First-principles data

We ran transition-state theory on HSE06-D3(BJ)//r2SCAN+rVV10 on the etch step HF(g) → F (on 1 W) + H (on 1 O) (HF splitting its H-F bond, starting over W and O) on bare m-WO3(001) surface (1.08 nm² surface cell) (remark: not checked against measurements) and found that its log10 of the rate of crossing the barrier in s⁻¹ (from the gas at 1 Torr, per free site, 25 °C) is 1.6, its log10 of the rate of crossing the barrier in s⁻¹ (from the gas at 1 Torr, per free site, 250 °C) is 1.8, its log10 of the rate of crossing the barrier in s⁻¹ (from the gas at 1 Torr, per free site, 600 °C) is 2.0, its log10 of the rate constant of crossing the barrier in s⁻¹ (from the adsorbed state, 25 °C) is 3.8, its log10 of the rate constant of crossing the barrier in s⁻¹ (from the adsorbed state, 250 °C) is 7.7 and its log10 of the rate constant of crossing the barrier in s⁻¹ (from the adsorbed state, 600 °C) is 9.8. When a Re-for-Hf substitution in monoclinic HfO2 in P21/c (spin magnetic moments of 1 and 0 μB in charge states -4 and -5, respectively) is calculated with r2SCAN + one-dimensional multiphonon theory with HSE06 coupling (remark: an unsure charge correction; the repulsion is overstated; such values missed their lab check badly, and real capture can be far faster), the direct multiphonon capture cross-section at 300 K (electron capture at charge -4) is 1.8e-22 cm². When the CH3C(O)CHC(CH2)O + O → CH2C(O)CHC(CH2)O + OH reaction with all species adsorbed on Pt(111) is calculated with r2SCAN+rVV10//rev-vdW-DF2 (remark: not checked against measurements), the reaction energy (each species adsorbed separately) is -0.12 eV. When iPrOH adsorbed on amorphous SiO2 with 4.1 Si-CH3 per nm² (0.69 intact molecules per nm²) is calculated with ωB97M-V//r2SCAN+rVV10 (remark: not checked against measurements; one small patch, and a learned potential made the glass), the adsorption energy (negative if bound) is -0.57 eV. We ran optB88-vdW//rev-vdW-DF2 on the reaction RuHCl3* + H* → RuCl3* + H2* on Al-terminated RuAl(100) (remark: the same calculation in rev-vdW-DF2 missed its lab check; a stray imaginary mode, so a lower structure may lie near; a lower minimum lies just before the saddle; no saddle was found on the path) and found that its energy of the proposed path's top above the separately adsorbed reactants is 1.20 eV. We ran DLPNO-CCSD(T)/CBS//B3LYP-D4 plus ωB97M-V/SMD solvation with no outer waters and a literature proton hydration energy on the aqueous equilibrium [VO(O2)(OH)(H2O)3] ⇌ [VO(O2)(OH)2]⁻ + 2 H2O + H⁺ (ligand, in any protonation state: peroxide) (remark: the same calculation in ωB97M-V/SMD missed its lab check; the method's mean absolute error on like measurements is 4.4 log units; a large T1 diagnostic) and found that its pKa at 25 °C is -2.9. We ran PBEsol + Boltzmann transport with a constant mean free path on CsCl-type LuAu (geometry optimized at the r²SCAN level) (remark: the same calculation in r2SCAN missed its lab check) and found that its apparent carrier density from the size of the mean Hall coefficient at 295 K is 9.15 ×10²² cm⁻³ and its Hall mobility at 295 K per nm of mean free path is 0.595 cm²/(V s). We ran ωB97M-V//ωB97X-D3(BJ) on the electron-induced loss of a singly charged oxygen cation from gas-phase MnOBr leaving neutral MnBr and 2 free electrons (remark: not checked against measurements; unsure, as CCSD(T) disagrees; spin-contaminated) and found that its thermochemical threshold energy at 0 K is 17.82 eV. When gaseous Ru(dmbd)(CO)3 (name: tricarbonyl(2,3-dimethylbutadiene)ruthenium) is calculated with ωB97M-V//ωB97X-D3(BJ), the change in the cation's energy on relaxing from the neutral's geometry is -0.74 eV. We ran r2SCAN+rVV10 on r2SCAN geometries on a single interstitial Ir atom in a-HfO2 (total charge +2, EF halfway between the band edges, sample mean over cells with the metal at each cell's lowest-energy site) (remark: not checked against measurements; a learned potential made the glass; the glass settled further in some cells) and found that its solution energy (against bulk Ir) is 3.38 eV and its solution energy (against a free Ir atom) is -4.19 eV. When H2SO4-induced splitting of Si(OSiH3)2F-OSiH3 (SiO2 model cluster) at its Si–O bond under aqueous conditions (with 3 extra water molecules treated explicitly, 1 mol L⁻¹ preassembled etchant, via an associative pathway) is calculated with r2SCAN-D4/SMD//B3LYP-D4 (remark: this method missed its lab check; the change with temperature is unreliable), the log10 of the Eyring rate per bond in s⁻¹ (80 °C, 1 mol/L of preassociated etchant) is 0.1 and the log10 of the Eyring rate per bond in s⁻¹ (160 °C, 1 mol/L of preassociated etchant) is 0.4. We ran DFT (r2SCAN) on a B-for-Si substitution in sinoite (Si2N2O) (lowest-energy structure taken separately for each charge) (remark: one charge would lose its carrier to a band; not checked against measurements) and found that its transition level above valence band (+1/0) is -0.18 eV, its pressure coefficient of the transition level's height above the valence band (+1/0) is 13 meV/GPa and its pressure coefficient of the transition level's depth below the conduction band (+1/0) is 54 meV/GPa. When a Zn atom (bonded to 4 O; 2.45 Å from the defect) at interstitial H (charge +1; as a hydroxyl; nearest metals Zn at 2.4 Å, Zn at 2.5 Å, Zn at 2.5 Å, Zn at 2.6 Å and Ga at 2.8 Å) in amorphous indium gallium zinc oxide with an atomic ratio of In:Ga:Zn = 1:3:6 is calculated with DFT (r2SCAN) (remark: such values missed their lab check; a learned potential made the glass), the quadrupole coupling C_Q of ⁶⁷Zn is 20.3 MHz and the field-gradient asymmetry η is 0.57. We ran optB88-vdW//rev-vdW-DF2 on the (10-10) surface of VSi2 in P6222 (outer planes as cut: Si2/V/Si2/Si at depths of 0.0/0.6/1.3/1.9 Å) (remark: not checked against measurements) and found that its work function is 4.9 eV. In experiments on VSi2 (P6422), the work function is 4.63 eV (photoemission in ultrahigh vacuum). We ran transition-state theory on RPBE//r2SCAN+rVV10 on the reaction S-H* + MoO2Cl2 → S-MoO2Cl* + HCl (first ligand exchange) on Ge(100) (2×1) dimer surface, one SH and one H per dimer, SH on the same-side atom of successive dimers (1.28 nm² surface cell) (remark: r2SCAN+rVV10 missed its lab check on barriers) and found that its log10 of the rate of crossing the barrier in s⁻¹ (from the gas at 1 Torr, per free site, 100 °C) is -15.6, its log10 of the rate of crossing the barrier in s⁻¹ (from the gas at 1 Torr, per free site, 200 °C) is -12.4, its log10 of the rate of crossing the barrier in s⁻¹ (from the gas at 1 Torr, per free site, 300 °C) is -10.3 and its log10 of the rate of crossing the barrier in s⁻¹ (from the gas at 1 Torr, per free site, 400 °C) is -8.7. When thermal ALD of Ir on Ir(111) from IrCp(CO)2, then CH3OH (doses: 10 Pa for 2 s then 100 Pa for 10 s, with 5 s purges) is calculated with a mean-field microkinetic model on RPBE//rev-vdW-DF2 (worse than guessing on published processes) (remark: this model missed its lab check; the precursor already loosens a ligand as it lands; the model has no sink for the precursor's carbon, so any that stays limits growth; no growth of Ir, with solid C favoured; that may be false, as this functional puts deposition too far uphill), the net Ir growth per cycle (100 °C) is 0.00 atoms/nm², the net Ir growth per cycle (200 °C) is 0.00 atoms/nm², the net Ir growth per cycle (300 °C) is 0.00 atoms/nm² and the net Ir growth per cycle (400 °C) is 0.00 atoms/nm². We ran rev-vdW-DF2 on Si(CH3)3(N(C(CH3)(NCH3))(CH3)) on Cu(111) and found that its zero-point energy change on adsorption is 0.02 eV, its net Bader charge on the adsorbate is 0.02 e, its work function change on adsorption (one adsorbate per 1.41 nm²) is -1.22 eV and its highest harmonic wavenumber of the adsorbate is 3081 cm-1. We ran r2SCAN-D4//ωB97X-D3(BJ) on the gas-phase ion-pair dissociation e⁻ + SeO(OH)2 → Se(OH)2⁺ + O⁻ + e⁻ (remark: not checked against measurements) and found that its thermochemical threshold energy at 0 K is 11.42 eV. We ran DFT (r2SCAN) on cubic Li2PtIn in F-43m (remark: not checked against measurements) and found that its Fermi surface area summed over both spins is 32.3 Å⁻², its mean Fermi velocity is 10.0 ×10⁵ m/s and its density of states at the Fermi level is 0.339 states/(eV atom). We ran transition-state theory on rev-vdW-DF2//r2SCAN+rVV10 on 1,3-dimethylimidazol-2-ylidene adsorbed on non-crystalline Al2O3 with 7.2 surface OH groups per square nanometer (1.11 nm² supercell) (remark: not checked against measurements; one patch of a glass that a learned potential made; the slab has a lower form) and found that its Arrhenius activation energy of molecular desorption (250 °C) is 1.64 eV, its log10 of the rate constant of molecular desorption in s⁻¹ (150 °C) is -1.6, its log10 of the rate constant of molecular desorption in s⁻¹ (250 °C) is 2.2, its log10 of the rate constant of molecular desorption in s⁻¹ (350 °C) is 4.7 and its log10 of the rate constant of molecular desorption in s⁻¹ (450 °C) is 6.5. When wurtzite GaN alloyed with Be at 4.17% of the metal sites and O at 4.17% of the non-metal sites (fully relaxed, one Ga46Be2N46O2 SQS, lowest unconstrained polarization switching pathway found for 48 f.u.) is calculated with HSE06 on r2SCAN+rVV10 geometries (remark: not checked against measurements), the switching barrier is 107.2 meV per formula unit. We ran CCSD(T)//ωB97X-D3(BJ) on e + BFI → I + BF+ + 2e (dissociative ionization, gas phase) (remark: not checked against measurements) and found that its thermochemical threshold energy at 0 K is 12.22 eV. When GaAs (F-43m) with Te replacing 3.7% of the As atoms (8.1×10²⁰ cm⁻³) (periodic charge-neutral doping, pristine r2SCAN lattice constants, SOC not included) is calculated with DFT (r2SCAN) (remark: not checked against measurements; the sampled k-points may miss some valleys), the Fermi level above the conduction band edge (undoped host with as many electrons in jellium) is 0.776 eV. We ran PBEsol on r2SCAN geometries on Al-site In at the (111) ISF in cubic AlAs in F-43m (q = 0) (remark: not checked against measurements) and found that its segregation energy (on the site nearest the fault plane, negative if bound) is -0.010 eV. When Be hopping between interstitial positions in bixbyite In2O3 in Ia-3 (path: the lowest for long-range travel, charge +2) is calculated with hybrid DFT (HSE06) (remark: not checked against measurements), the migration barrier is 1.78 eV. When H interstitial near the nitrided SiO2/4H-SiC interface on the polar faces (1.2 Å into the amorphous SiO2 from interface 2, the C face, (000-1), of 4H-SiC against nitrided SiO2, bonded to 1 N at charge +1, bonded to 1 C at charge -1, Fermi level at the VBM of 4H-SiC, against H2 molecules) is calculated with hybrid DFT (HSE06) (remark: one site in one model; its depth differs with its charge; not checked against measurements), the formation energy (charge +1) is -1.54 eV. We ran r2SCAN + Landauer transport on the CsCl-type IrAl(110) / 7.9 C atoms per nm² / CsCl-type IrAl(110) junction (listed from the bottom up, close-packed rows parallel) (remark: this method missed its lab check on sharp joins of pure metals; an idealized interface; a lower structure may exist) and found that its specific resistance is 6.00 fΩ m², its mean electron reflection probability is 64.9 % and its Landauer conductance per area is 0.1082 ×10¹⁵ S/m². We ran PBEsol on HSE06 geometries on a Fe-for-Ti substitution in anatase TiO2 in I41/amd (charge +1, spin 3/2, about D2d symmetry, nucleus: Ti with 6 O at 1.91 to 2.01 Å, 3.8 Å from the atom with the most spin, mean of 4 alike) (remark: not checked against measurements; a lower, rearranged state exists) and found that its quadrupole coupling eQVzz/h of ⁴⁷Ti is 15.8 MHz. We ran DFT (r2SCAN) on an H atom (neighbours Ga at 1.57 Å (which has 3 O), Zn at 1.72 Å (3 O); nearest O at 2.48 and 2.59 Å) at an O vacancy holding one H (charge -1; as H on metal; the missing O was bonded to 1 In, 1 Ga and 1 Zn; nearest metals In at 1.7 Å, In at 2.0 Å, In at 2.3 Å, Zn at 2.3 Å and Zn at 3.7 Å) in amorphous indium gallium zinc oxide with an atomic ratio of In:Ga:Zn = 5:1:6 (remark: such values missed their lab check, which had only other elements; a learned potential made the glass; the structure isn't a minimum in HSE06; metals trap two of the electrons, and in HSE06 such forms are almost never as stable as charge +1) and found that its quadrupole coupling C_Q of ²H is 0.095 MHz and its field-gradient asymmetry η is 0.15. We ran r2SCAN-D4//ωB97X-D3(BJ) on the gas-phase dissociative ionization e⁻ + Ir(C5Me5)(C2H4) → Ir(C2H4) + C5Me5⁺ + 2 e⁻ (remark: not checked against measurements) and found that its thermochemical threshold energy at 0 K is 10.59 eV. When interstitial Zn in wurtzite AlN (BTE-RTA at 300 K, neutral defect density of 1e20 cm^-3) is calculated with HSE06 (partly with r2SCAN force constants) + T-matrix and Boltzmann transport (remark: the same calculation in r2SCAN missed its lab check), the phonon frequency (below which 50% of the heat is carried) is 3.4 THz and the phonon mean free path (below which 50% of the heat is carried) is 160 nm. We ran PBEsol + dilute-defect thermodynamics on TiSi in Pnma (0.2 at.% excess Ti) (remark: the same calculation in r2SCAN missed its lab check on diffusion in compounds) and found that its effective activation energy at 300 °C of diffusion by the Si vacancy, formation plus migration (along a) is 3.56 eV, its effective activation energy at 300 °C of diffusion by the Ti vacancy, formation plus migration (along a) is 7.58 eV, its effective activation energy at 300 °C of diffusion by the divacancy, formation plus migration (along a) is 5.74 eV and its effective activation energy at 300 °C of diffusion by the Si interstitial, formation plus migration (along a) is 6.48 eV.